DFT results

[r²SCAN] SrCN2 (space group C2/m, monoclinic): mean atomic volume = 17 Å³/atom [experimental value: SrCN2 (R-3m): volume 17.12 Å³/atom (293 K, diffraction)]